Simulation summary

crystal, symmetry, case, method, remark, result, experiment
tetragonal Cu3Sn5O8, P4mm, -, LDA, doubtful: it includes the strain energy of another functional's geometry, formation energy per atom -1.16 eV/atom, -
monoclinic PdPtTe4, P2/m, +1% equibiaxial strain in (001), PBEsol, -, longest Pt–X distance (X = first-shell neighbor) 2.703 angstrom; lattice strain perpendicular to the (001) planes -0.763 %, -
orthorhombic FeAsCl, Pmn21, pressure: 2.5 GPa, PBEsol, -, cell volume per atom 15.3 Å3/atom, -
orthorhombic WTi, Cmme, -, PBE, -, density 11.63 g/cc; mean distance to the closest neighbouring atom 2.726 angstrom; unit-cell edge length a 3.161 angstrom; b-axis lattice constant 4.574 angstrom; lattice parameter c 9.148 angstrom; Ti-site bond length averaged over the 14 nearest neighbours 2.994 angstrom, -
trigonal AlInP2, P3m1, "P3m1-type order, 17% pairs of dissimilar atoms", WC, -, calculated E_gap 1.00 eV, "Al0.5In0.5P (alloy, F-43m): smallest direct gap = 2.61 eV (film, 6e+17 carriers per cm³, p-type cladding layer in laser structure, photoreflectance)"
orthorhombic B4N3P, Amm2, -, PBEsol, -, calculated min. direct gap 0.248 eV, -
trigonal Zn3MgO4, P3m1, +1% equibiaxial strain in (0001), PBEsol+D3, -, calculated min. direct gap 1.325 eV, "Mg0.25Zn0.75O (alloy, wurtzite, P63mc): band gap = 3.8 eV (film, 300 K, optical absorption)"
rhombohedral TaVC2, R-3m, +0.75% strain applied along the [0001] axis, PET-OMat-S (machine-learned potential), -, E_strain 0.716 meV atom⁻¹; uniaxial stress σ (positive in tension) 2.968 GPa, -
orthorhombic TiSi2O6, C222, -, PW91, doubtful: it includes the strain energy of another functional's geometry, formation energy per atom -2.94 eV/atom, -
YSc2In2N5, R-3m, R-3m order with 25% unlike pairs, PBEsol, -, formation energy per atom -1.12 eV/atom, -
trigonal GaIn3TeSe3, P3m1, -, PET-MAD-S 1.6+D3(BJ) (machine-learned potential), -, minimum optical phonon frequency ω_min at the Γ point (imaginary modes negative) 17.71 1/cm, -
monoclinic NbTa7C2N2, Pm, -, PBEsol, -, density of states within about 0.4 eV of the Fermi energy 0.362 states/eV per atom, -